Computed values

Crystal  Symmetry  System  Method  Remark  Result  lab value
O$_6$TiZn$_2$Zr  C2/m  under biaxial strain of +2% in the (001) plane  rigid-ion Morse (force field)  -  strain energy per atom 7.974 meV/atom; average in-plane stress (tensile positive) 5.075 GPa  -
GeSiSn  Imm2  under biaxial strain of -1.6% in the (100) plane  r²SCAN  -  calculated VBM–CBM gap 0.00 eV  -
Al$_2$NiRu  Cmmm  -  PET-MAD-S 1.6 (machine-learned potential)  -  volume 12.6 A^3/atom  -
O$_6$SrTi$_3$  P4/mmm  -  PBEsol  -  ΔE$_f$ -2.78 eV per atom  -
SiC  P3m1  -  PBEsol  -  ΔE$_f$ 0.45 eV per atom  SiC (phase not stated): formation enthalpy = -15 kcal/mol (298 K)
CdO$_3$Ti  Pm$\bar{3}$m  lattice fixed to that of CdZrO$_3$  PBE  -  electronic density of states near the Fermi level (within about 0.2 eV) 0.056 states/eV per atom  -
wurtzite AsIn  P6$_3$mc  -  r²SCAN  -  arithmetic mean of the Voigt and Reuss shear moduli 28.67 GPa; polycrystalline Young's modulus (Hill) 73.94 GPa; elastic stiffness constant C$_{11}$ 100.6 GPa; elastic stiffness constant C$_{12}$ 42.97 GPa; elastic stiffness constant C$_{13}$ 30.74 GPa  AsIn (F-43m): shear modulus = 29.5 GPa (isotropic average of measured elastic constants), Young's modulus = 76 GPa (polycrystal)
Y2Fe2AlSb  Amm2  -  PBEsol  -  volume 19.3 A^3/atom  -
AlCuRu  Fmmm  uniaxial [001] strain of +2.4%, laterally clamped  PBEsol  -  calculated VBM–CBM gap 0.00 eV  -
S$_2$SeSn$_4$Te  Pm  under biaxial strain of -1% in the (100) plane  rev-vdW-DF2  -  volume 27.5 A^3/atom  -
ordered Hf$_{0.8}$Zr$_{0.2}$N  Immm  -  r²SCAN  -  electronic density of states near the Fermi level (within about 0.2 eV) 0.279 states/eV per atom  -
AuInTe$_2$  P3m1  -  PBE  -  electronic density of states near the Fermi level (within about 0.2 eV) 0.236 states/eV per atom  -
HfSSe  P2/m  under biaxial strain of +0.75% in the (100) plane  PBE+D3(BJ)  -  volume 23.2 A^3/atom  -
rutile-type O$_2$Zr  P4$_2$/mnm  +3.6% equibiaxial strain in (001), other strain components zero  rigid-ion Morse (force field)  without LO-TO splitting  ω$_{max}$(Γ) 804 1/cm  unstrained O2Zr (monoclinic, P21/c): highest zone-centre phonon = 753 cm⁻¹ (powder, Raman spectroscopy)
RuCuAl2  Amm2  -  PBEsol  -  a-axis length 3.027 Å; lattice parameter b 5.953 Å; lattice parameter c 17.42 Å; theoretical density 6.937 g/cm³; average nearest-neighbor distance 2.543 Å; minimum first-shell coordination distance d$_{min}$ of Cu 2.575 Å  -
cubic perovskite LaScO3  Pm-3m  -  r²SCAN  doubtful: it includes the strain energy of another functional's geometry  ΔE relative to P2/m -21.00 meV/atom  -